[N12] TaMo3N4 [#164]: average volume per atom = 9.9 A^3/atom
[HSE06] CdZn3Se2Te2 [#8], under biaxial strain of +3.6% in the (001) plane: calculated E_gap = 1.29 eV
[r2SCAN+D3(BJ)] Bi2OS2 [#129]: E_form = -0.83 eV per atom
[PBEsol] L12 TiNi3 [Pm-3m]: average volume per atom = 11.3 A^3/atom; vs experiment: TiNi3 (P63/mmc): volume = 11.67 Å³/atom (diffraction)